Computed values

According to LDA, AlInN4Sc2 (Pmmm) has a softest optical mode frequency at q = 0 (negative if unstable) of 42.16 cm⁻¹.

In experiments on Fe0.6Ni0.4 (alloy, Fm-3m), the saturation moment per atom is 1.8 μB (experimental value quoted from Swartzendruber et al.). According to WC, Fe3Ni2 (Immm) has a total magnetic moment per atom of 1.79 μB per atom.

According to WC, rock salt titanium nitride ([001] axis strained by +2%, remaining dimensions unchanged) has a DOS near E_F (about ±0.2 eV) of 0.433 states/eV per atom and a ⟨v_F⟩ of 6.897 10⁵ m/s.

At the r²SCAN level, a 2D sheet of BrClCo (+1.5% in-plane biaxial strain) shows a maximum local spin moment of 2.609 μB, an E_strain of 3.013 meV atom⁻¹ and a mean normal membrane stress (tension positive) of 0.820 N/m.